Computed values

- HfSSe (C2/m, #12), nanosheet, 1L: PBE+D3(BJ) mh* (harmonic average over directions) 0.181 mₑ
- CoAl₇ (P6̄m2, #187), neutral aluminum vacancy (site 1 of 4), cell size N_atoms = 32: DFT (PBEsol) density of states within about 0.4 eV of the Fermi energy 0.527 states/eV per atom, degree of spin polarisation around EF -8.97 %, maximum atom-resolved spin moment 0.730 Bohr magnetons
- GaAlSeS₂ (Cm, #8): rev-vdW-DF2 (remark: doubtful: it includes the strain energy of another functional's geometry) formation energy from the elements -0.84 eV/atom
- Ba₂FeTaO₆ (P4/mmm, #123): DFT (PBEsol) (remark: not the ground state) density of states within about 0.4 eV of the Fermi energy 0.219 states/eV per atom, degree of spin polarisation around EF -41.75 %, maximum atom-resolved spin moment 3.321 Bohr magnetons
- Mg3NiF8 (P2/m): DFT (PBEsol) maximum atom-resolved spin moment 1.685 Bohr magnetons
- KInGa2 (Fm-3m): MACE-MPA-0 (machine-learned potential) (remark: doubtful: the cell and its end members may not have kept one structure) mixing enthalpy with respect to Fm3̄m KIn₃ and Fm3̄m KGa₃ -27.36 meV/atom
- SnWO₅ (Pmma, #51): rev-vdW-DF2 (remark: doubtful) unit cell dimension c 14.42 angstrom
- Ga₂AsBi (P3m1, #156), (112̄0) surface, film 6.5 angstroms in thickness: DFT (PBE) average nearest-neighbor distance 2.559 angstrom, slab thickness between the outermost nuclei 5.077 angstrom, smallest interatomic separation 2.471 angstrom
- BaSrZrMnO₆ (Pmmm, #47): DFT (PBEsol) (remark: not the ground state) density of states within about 0.4 eV of the Fermi energy 0.109 states/eV per atom, degree of spin polarisation around EF 80.57 %, maximum atom-resolved spin moment 2.736 Bohr magnetons
- Hf₂CN (R3̄m, #166), neutral hafnium vacancy, pure-element reservoirs, 52-atom supercell: DFT (PBE) (remark: doubtful: it includes the strain energy of another functional's geometry) formation enthalpy 5.10 eV
- Ta₂AsP, film, in (010) orientation,, thickness ≈ 8 Å, indexed as {100} in the underlying tetragonal cell: DFT-LDA density of states within about 0.2 eV of the Fermi energy 0.640 states/eV per atom
- Ta2TiVSi8 (Cm): DFT (PBE) density of states within about 0.4 eV of the Fermi energy 0.467 states/eV per atom
- LiAg (R-3m): DFT (PBE) bulk modulus B0 42 GPa
- orthorhombic tridymite (SiO2) (C2221): r2SCAN+rVV10 computed Eg (direct) 6.110 eV; vs experimental value: SiO2 (P42/mnm): optical gap 8.75 eV (single crystal, 290 K, optical absorption threshold)
- Mg₂SSe (R3m, #160), (112̄0) surface, film 14.2 angstroms in thickness: r2SCAN meta-GGA computed Eg (direct) 3.624 eV
- 2H-SiC, neutral lithium interstitial, cell size N_atoms = 36: DFT-LDA (remark: doubtful) total spin magnetic moment of the cell 0.002 Bohr magnetons, maximum atom-resolved spin moment 0.000 Bohr magnetons
- zinc-blende CdO: DFT (PBEsol) computed highest occupied to lowest unoccupied eigenvalue gap 0.000 eV
- Sr₂NbTiO₆ (P4/mmm, #123), neutral oxygen vacancy (next to 2 Nb), pure-element reservoirs, 30-atom supercell: LAK (remark: doubtful: it includes the strain energy of another functional's geometry) formation enthalpy 6.20 eV
- spinel CuCo₂S₄, cobalt-site silicon, x_Si = 12.5%: r2SCAN meta-GGA density of states within about 0.4 eV of the Fermi energy 0.420 states/eV per atom
- HfGeTiSiO₈ (I4̄m2, #119): DFT (PBEsol) electron band mass 0.38 mₑ
- InGa₂Al₃N₆ (Cm, #8): DFT (PBE) electron band mass 0.21 mₑ
- B₃PAsSb (P3m1, #156): r2SCAN meta-GGA (remark: doubtful: it includes the strain energy of another functional's geometry) formation energy from the elements 0.03 eV/atom
- SrAl2Si2 (P-3m1), neutral Al vacancy, 30-atom cell: DFT (PBE) density of states within about 0.4 eV of the Fermi energy 0.285 states/eV per atom
- Ti₂SiGe (C2/m, #12): DFT-LDA (remark: doubtful: it includes the strain energy of another functional's geometry) formation energy from the elements -0.56 eV/atom
- TiNbGe₂ (Cmmm, #65), (010) surface, film 9.4 angstroms in thickness: r2SCAN meta-GGA density of states within about 0.2 eV of the Fermi energy 0.614 states/eV per atom
- HgSnSe₃ (P3m1, #156): PBE+D3(BJ) V/N 25.2 Å^3/atom
- WHfS2Te2 (P-6m2), As substituting for Te, 1 in 8: PBE+D3(BJ) substitution energy E_sub 0.72 eV
- PdPb₂ (I4/mcm, #140), (101) surface, film 4.4 angstroms in thickness: DFT (PBEsol) E_vac − EF 4.14 eV
- FeCrSi₂ (P2₁, #4): DFT (PBEsol) computed bandgap energy 0.00 eV
- NiFe (C2/m), (100) surface, 4.1 Å film: DFT (PBE) net magnetic moment μ 1.74 μ_B/atom
- Ta₂NbWAl₁₂ (Pmmm, #47), neutral aluminum vacancy (site 6 of 6), pure-element reservoirs, 32-atom supercell: DFT (PBE) (remark: doubtful: it includes the strain energy of another functional's geometry) formation enthalpy 1.89 eV
- CoVP₂ (P6₃/mmc, #194), (112̄0) surface, film 8.2 angstroms in thickness: MACE-MPA-0 (machine-learned potential) γ_surf 1.85 J/m2